First-principles data

compound  symmetry  system  method  remark  volume [Å^3/atom]  measured
Cd₅STe₄  R3m  +0.8% uniaxial strain along [1-100]  HSE06  -  33  -
C54-TiSi₂  -  -3.6% biaxial strain in the (001) plane  PBEsol  -  13  unstrained TiSi2 (Fddd): volume = 14.14 Å³/atom (diffraction)
Ni₈Ga  I4/mmm  -  r2SCAN+rVV10  -  11  -
NbW₂Pd₃  P4/mmm  -  PET-OMat-S (machine-learned potential)  -  16  -
Au3CuAg2  C2/m  -  PBEsol  -  16  -
FeSi-type PtAl  -  -  MACE-MPA-0 (machine-learned potential)  -  15  -
SnS3  P4/mmm  -  r2SCAN  -  21  -
B₄P₃Sb  Amm2  -0.75% uniaxial strain along [001]  PET-MAD-S 1.6 (machine-learned potential)  -  13  -
Bi₃SbTe₆  Cm  -  r2SCAN+D3(BJ)  -  35  -
BaMgAl  I4/mmm  -1% uniaxial strain along [110]  TM  -  31  -
LaAg₂Al  Fm-3m  -  PBEsol  -  21  -
Cs2Ag2ZrS3Se  P1  -  r2SCAN  -  30  -
TaIrSi  F-43m  -3% uniaxial strain along [111]  r2SCAN  -  17  unstrained TaIrSi (Pnma): volume = 14.64 Å³/atom (diffraction)
CdF₂  P4₂/mnm  -  r2SCAN  -  15  CdF2 (Fm-3m): volume = 13.03 Å³/atom (diffraction)
Ta₃Nb₅Pt₂  Amm2  -  BEEF-vdW  -  18  -
N  P42/mnm  at 2 GPa  HSE06+D3  doubtful: two programs disagree under rVV10  17  -
ZnGeAs₂  R3m  -  PET-MAD-S 1.6 (machine-learned potential)  -  23  ZnGeAs2 (I-42d): volume = 22.40 Å³/atom (diffraction)
Rb₂PbBrI₃  Immm  -  r2SCAN  -  49  -
SrAu₂GaSn  Imm2  -  HSE03  -  23  -
CuAl₂PSe₂  I-4m2  -  HSE06  -  21  -
In₃GaSe₃S  R3m  -  LDA  -  26  -
CGe₆Si  P3m1  -  GFN1-xTB (tight binding)  -  21  -
MoSSe  P3m1  -  GFN1-xTB (tight binding)  doubtful: it relaxed to a cell whose proportions differ from the given one's by over 8%  19  -
AlP  P4₂/mnm  +3% uniaxial strain along [001]  PBEsol  -  22  -
BAl3P3As  Pm  -  MACE-MPA-0 (machine-learned potential)  -  19  -
ZrTiPdIn  P4mm  -  PBEsol  -  18  -
2H-WS2  P63/mmc  -1% uniaxial strain along [1-100]  rev-vdW-DF2  -  18  unstrained WS2 (P63/mmc): volume = 17.68 Å³/atom (diffraction)
Al₄CN₂O  I-42m  at 9 GPa  TM  -  10  -
InAl₂N₃  I-4m2  -  r2SCAN+D4  -  12  -
Ca4Zn2SbAsBi2  Cm  -  PBEsol  -  27  -
LaHg₃Al  I4mm  +1% biaxial strain in the (001) plane  r2SCAN+SOC  -  24  -
K₂CdSnO₄  I-4  -  vdW-DF3-opt2  -  18  -